First-principles data

At the r2SCAN+rVV10 level, MoSe$_{2}$TaTe$_{2}$ (P3m1, No. 156) shows a lattice constant a of 3.501 Å and a unit cell dimension c of 13.63 Å. At the DFT-PBEsol level, HfTiO4 (P21/m) shows a lattice constant a of 5.619 Å, a cell length b of 3.347 Å and a unit cell dimension c of 7.189 Å. At the DFT-PBE level, AlInPSb (P3m1, No. 156) shows a lattice constant a of 4.252 Å, a unit cell dimension c of 7.131 Å, a density of 4.381 g/cm³, a nearest-neighbor distance averaged over all atoms of 2.583 Å and a minimum interatomic distance of 2.533 Å. At the DFT-PBEsol level, In2Ga3As5 (Cm) shows a lattice constant a of 7.141 Å, a cell length b of 4.125 Å and a unit cell dimension c of 17.06 Å. According to DFT-r2SCAN, an As$_{Ge}$ center in GeSi$_{2}$Sn (P$\bar{4}$m2, No. 115) (1 in 8) has a lattice constant a of 4.102 Å, a unit cell dimension c of 5.777 Å, an average nearest-neighbor distance at the 4-coordinate dopant site of 2.483 Å and a ΔV$_{atom}$/V$_{atom}$ of 0.575 %. According to DFT-PBEsol, an Ir$_{Pd}$ center in vacancy-ordered double perovskite Cs$_{2}$I$_{6}$Pd (1 in 4) has a lattice constant a of 11.19 Å, an average nearest-neighbor distance at the 6-coordinate dopant site of 2.668 Å and a ΔV$_{atom}$/V$_{atom}$ of 0.955 %. At the DFT-PBE level, P substituting for S (next to 4 Cd) in Cd3Hg2S3Se2 (R3m) (1 in 12) shows a lattice constant a of 4.275 Å, a unit cell dimension c of 52.71 Å, an average nearest-neighbor distance at the 4-coordinate dopant site of 2.522 Å and a ΔV$_{atom}$/V$_{atom}$ of -0.051 %. At the DFT-PBEsol level, a Sn$_{Ga}$ center (site 5 of 5) in C$_{2}$GaV (P1, No. 1) (1 in 10) shows a lattice constant a of 3.289 Å, a cell length b of 5.602 Å, a unit cell dimension c of 13.13 Å, an average nearest-neighbor distance at the 4-coordinate dopant site of 2.141 Å and a ΔV$_{atom}$/V$_{atom}$ of 1.275 %. At the r2SCAN+D3(BJ) level, PtS$_{4}$Sn (C2/m, No. 12) shows a lattice constant a of 12.85 Å, a cell length b of 3.599 Å and a unit cell dimension c of 6.225 Å. According to PBE+D3(BJ), MoSSe$_{3}$Ta (P3m1, No. 156) has a lattice constant a of 3.318 Å and a unit cell dimension c of 12.48 Å. At the DFT-PBEsol level, a (001) film of Cu (about 11 Å thick) shows a lattice constant a of 2.530 Å, a nearest-neighbor distance averaged over all atoms of 2.501 Å and a height difference Δz between the highest and lowest atoms of 8.820 Å. According to DFT-PBEsol, Ge2SiN4 (I-42d) has a lattice constant a of 6.735 Å and a unit cell dimension c of 6.615 Å. According to DFT-r2SCAN, PtRu$_{2}$ (Immm, No. 71) has a lattice constant a of 2.708 Å, a cell length b of 3.796 Å and a unit cell dimension c of 8.231 Å. At the DFT-PBEsol level, CoSiTi (P$\bar{6}$2m, No. 189) shows a lattice constant a of 5.966 Å and a unit cell dimension c of 3.685 Å. At the PBE+D3(BJ) level, WMoS4 (Pm) shows a lattice constant a of 5.466 Å, a cell length b of 3.155 Å, a unit cell dimension c of 6.280 Å, a density of 6.537 g/cm³, a nearest-neighbor distance averaged over all atoms of 2.401 Å and a β (conventional cell) of 106.9 deg. At the DFT-PBEsol level, As substituting for Sn in SnSi (F-43m) (1 in 16) shows a lattice constant a of 5.979 Å, an average nearest-neighbor distance at the 4-coordinate dopant site of 2.489 Å and a ΔV$_{atom}$/V$_{atom}$ of -0.680 %. According to DFT-r2SCAN, a Si$_{Al}$ center (site 1 of 2) in Al$_{2}$BP$_{3}$ (P3m1, No. 156) (1 in 8) has a lattice constant a of 3.641 Å, a unit cell dimension c of 9.032 Å, an average nearest-neighbor distance at the 4-coordinate dopant site of 2.235 Å and a ΔV$_{atom}$/V$_{atom}$ of -1.645 %. At the DFT-PBEsol level, AlAsBSb (P3m1, No. 156) shows a lattice constant a of 3.760 Å, a unit cell dimension c of 6.665 Å, a density of 4.770 g/cm³, a nearest-neighbor distance averaged over all atoms of 2.309 Å and a minimum interatomic distance of 2.254 Å. At the DFT-r2SCAN level, In4Te5S (Cm) shows a lattice constant a of 7.678 Å, a cell length b of 13.04 Å and a unit cell dimension c of 7.653 Å. According to DFT-PBE, F substituting for O (site 2 of 4) in Lu2TaNbO8 (P2) (1 in 16) has a lattice constant a of 5.107 Å, a cell length b of 5.651 Å, a unit cell dimension c of 5.282 Å, a mean separation between the doped site and its nearest neighbour (NN) of 2.167 Å and a ΔV$_{atom}$/V$_{atom}$ of 3.326 %. Experiment gives GeS2 (P42/nmc) a = 3.469, c = 10.975 Å (powder, Rietveld refinement). Experiment gives GeS2 (orthorhombic, Fdd2) a density of 2.94 g/cm³ (287 K). At the PBE+D3(BJ) level, germanium disulfide (P4$_{2}$/nmc, No. 137) shows a lattice constant a of 3.482 Å, a unit cell dimension c of 10.81 Å, a density of 3.464 g/cm³, a nearest-neighbor distance averaged over all atoms of 2.248 Å and a mean interlayer distance of 5.405 Å. According to DFT-PBE, a Ga$_{Si}$ center (site 2 of 2) in AgBa$_{2}$Si$_{3}$ (Fddd, No. 70) (1 in 12) has a lattice constant a of 8.678 Å, a cell length b of 15.05 Å, a unit cell dimension c of 19.85 Å, an average nearest-neighbor distance at the 3-coordinate dopant site of 2.511 Å and a ΔV$_{atom}$/V$_{atom}$ of 0.870 %. At the DFT-PBEsol level, MgSi (P$\bar{1}$, No. 2) shows a lattice constant a of 4.326 Å, a cell length b of 6.254 Å, a unit cell dimension c of 8.887 Å, a density of 2.339 g/cm³, a nearest-neighbor distance averaged over all atoms of 2.558 Å and a minimum interatomic distance of 2.382 Å. At the rev-vdW-DF2 level, a Sb$_{Mo}$ center (site 3 of 3) in Mo$_{3}$S$_{4}$Te$_{4}$W (Pm, No. 6) (1 in 6) shows a lattice constant a of 5.914 Å, a cell length b of 3.377 Å, a unit cell dimension c of 13.62 Å, an average nearest-neighbor distance at the 6-coordinate dopant site of 2.801 Å and a ΔV$_{atom}$/V$_{atom}$ of 4.050 %. At the DFT-PBE level, a Mg$_{Al}$ center in Al$_{4}$AsPSb$_{2}$ (P$\bar{4}$2m, No. 111) (1 in 16) shows a lattice constant a of 5.888 Å, a unit cell dimension c of 6.027 Å, an average nearest-neighbor distance at the 4-coordinate dopant site of 2.677 Å and a ΔV$_{atom}$/V$_{atom}$ of 0.606 %. At the DFT-PBE level, a 2D slab of cobalt(II) chloride shows a lattice constant a of 3.548 Å, a cell length b of 6.152 Å, a nearest-neighbor distance averaged over all atoms of 2.442 Å, a height difference Δz between the highest and lowest atoms of 2.654 Å and an average distance from Cl to its 3 nearest neighbors of 2.442 Å. At the DFT-PBE level, an In$_{Fe}$ center (site 3 of 3) in CrFeTe$_{2}$ (P3m1, No. 156) (11.1% In) shows a lattice constant a of 4.136 Å, a unit cell dimension c of 16.94 Å, an average nearest-neighbor distance at the 8-coordinate dopant site of 2.915 Å and a ΔV$_{atom}$/V$_{atom}$ of 4.630 %. At the PBE+D3(BJ) level, a P$_{O}$ center in CdH$_{2}$O$_{2}$ (P$\bar{3}$m1, No. 164) (under -1.6% of biaxial strain in the (0001) plane (on the ordered crystal's own axes), 1 in 12) shows a lattice constant a of 3.496 Å, a unit cell dimension c of 4.944 Å, a mean separation between the doped site and its nearest neighbour (NN) of 1.415 Å and a ΔV$_{atom}$/V$_{atom}$ of 6.424 %. At the rVV10 level, a Sb$_{S}$ center (next to 3 Nb) in MoNbS$_{4}$ (P$\bar{6}$m2, No. 187) (25% Sb) shows a lattice constant a of 3.246 Å, a unit cell dimension c of 13.48 Å, an average nearest-neighbor distance at the 3-coordinate dopant site of 3.044 Å and a ΔV$_{atom}$/V$_{atom}$ of 6.237 %. At the DFT-PBEsol level, a vanadium-for-Ti substitution in O$_{4}$SnTi (Cmmm, No. 65) (1 in 4) shows a lattice constant a of 6.599 Å, a cell length b of 6.625 Å, a unit cell dimension c of 3.076 Å, an average nearest-neighbor distance at the 6-coordinate dopant site of 1.944 Å and a ΔV$_{atom}$/V$_{atom}$ of -0.709 %. According to r2SCAN+rVV10, HfS$_{4}$Sn (P$\bar{3}$m1, No. 164) has a lattice constant a of 3.642 Å and a unit cell dimension c of 11.83 Å. At the DFT-PBE level, a Pd$_{Cu}$ center (site 1 of 2) in kesterite-type CZTSe (1 in 8) shows a lattice constant a of 5.760 Å, a unit cell dimension c of 11.66 Å, an average nearest-neighbor distance at the 4-coordinate dopant site of 2.504 Å and a ΔV$_{atom}$/V$_{atom}$ of 0.722 %.